antiperovskite AlSc₃N, face: (1 0 0)
functional: DFT (r2SCAN)
γ_(100) for the most stable termination: 1.30 J/m²
work function Φ of the (100) surface (lowest-energy termination): 3.37 eV

Mo2IrB2 [Pnnm]
functional: DFT (r2SCAN)
shear elastic modulus: 156 GPa
tensile modulus: 405 GPa

BaCaTi2O6 [Amm2]
functional: hybrid DFT (HSE06)
calculated energy gap: 3.6 eV

Co2CuSn [I4/mmm]
functional: DFT (r2SCAN)
net magnetic moment μ: 0.0 μB/atom

intermetallic SrY₁₅Au₁₆ [Fm3̄m], (110) surface
functional: DFT (r2SCAN)
surface energy γ: 1.0 J/m²

MgIn2S4 [C2/m]
functional: r²SCAN+rVV10
E_f: -1.0 eV per atom

Ti₈ON₄ [R3̄m]
functional: DFT (r2SCAN)
B0: 206 GPa

orthorhombic perovskite ZrSrO₃ [Pnma]
functional: r²SCAN0
volume per atom: 14 Å³/atom
expt.: volume = 13.79 Å³/atom (diffraction)

In₂SbP [I4̄2d]
functional: DD-r²SCANH with spin-orbit coupling
offset of the lowest direct gap above the band gap computed with DD-r²SCANH: 0.00 eV

intermetallic MoRu₃ [P6₃/mmc], dilute limit of V doping
functional: DFT (r2SCAN)
dilute heat of solution of V: -0.29 eV
vanadium solution energy E_sol at saturation: 0.45 eV
V impurity relaxation volume Ω_rel: -2.0 Å3

hafnium tantalum aluminum carbide Hf₃TaAl₂C₂ [P3m1], (011̄1) surface
functional: DFT (LDA)
surface energy γ: 2.5 J/m²

aluminum niobium bromide AlNbBr₈ [Cmcm]
functional: r²SCAN+rVV10
calculated energy gap: 1.7 eV